| formula | space group | functional | atomic volume [Å^3/atom] | measured |
|---|---|---|---|---|
| MgNi2Si2 | I4/mmm | PET-OMat-S (machine-learned potential) | 14 | - |
| CaCo2Si2 | I4/mmm | PET-OMat-S (machine-learned potential) | 15 | - |
| FeSnF6 | R-3 | r2SCAN+rVV10 | 13 | volume = 14.09 Å³/atom (diffraction) |
| Cu2CdSnSTe3 | Cm | HSE06 | 28 | - |